Y$_2$MnNi$_4$As$_3$ in #115 was studied in PBEsol+DMFT, where its largest long-lived d-shell local moment in the paramagnetic state equals 3.473 μ_B and its highest instantaneous on-site magnetic moment of the d electrons equals 3.635 μ_B. In experiments on unstrained C2H8ClN5O (P-1), the volume is 9.67 Å³/atom (120 K, diffraction). C$_2$H$_8$ClN$_5$O in #2 (-1.5% uniaxial strain along [001]) was studied in rVV10, where its average volume per atom equals 9.5 A^3/atom. Within DD-r2SCANH, Cs3KAg2As2 in Pm (on the lattice of Cs3KAg2P2) is found to have a calculated min. direct gap of 2.019 eV. CoGa$_2$Al$_6$ in #189 was studied in DFT-LDA, where its N(E) within ~0.2 eV of E$_F$ equals 0.301 states/eV per atom. Within DFT-LDA, Zr$_2$I$_4$BrCl in #6 is found to have a N(E) within ~0.2 eV of E$_F$ of 0.415 states/eV per atom. TiMnRh2 in P4/mmm was studied in MS0 (remark: not the ground state), where its N(E) within ~0.2 eV of E$_F$ equals 0.484 states/eV per atom, its average band velocity magnitude at E$_F$ equals 4.065 10⁵ m/s, its near-E$_F$ spin polarization equals 9.15 % and its maximum atom-resolved spin moment equals 3.893 μ_B. Within HSE06 hybrid DFT, PbBeZn2Se4 in P3m1 is found to have a calculated bandgap energy of 1.01 eV. RbPrO2 in R-3m was studied in mBEEF, where its N(E) within ~0.2 eV of E$_F$ equals 0.912 states/eV per atom, its average band velocity magnitude at E$_F$ equals 0.825 10⁵ m/s, its near-E$_F$ spin polarization equals 100 % and its maximum atom-resolved spin moment equals 1.928 μ_B. CuO in Cmce (started as Cmc21) was studied in SevenNet-0 (machine-learned potential) (remark: doubtful: it includes the strain energy of another functional's geometry), where its energy difference ΔE with respect to the Cmce phase equals 0.440 meV atom⁻¹. Hf$_2$NbSe$_6$ in #12 was studied in HSE06+D3(BJ), where its N(E) within ~0.2 eV of E$_F$ equals 0.239 states/eV per atom. Within WC, SrLa$_4$Mg in #123 (remark: without LO-TO splitting) is found to have a highest-frequency Γ mode without LO–TO splitting of 201 cm^-1. Within DFT (PBE), ErFeAl in #38 is found to have an enthalpy of formation of -0.32 eV per atom.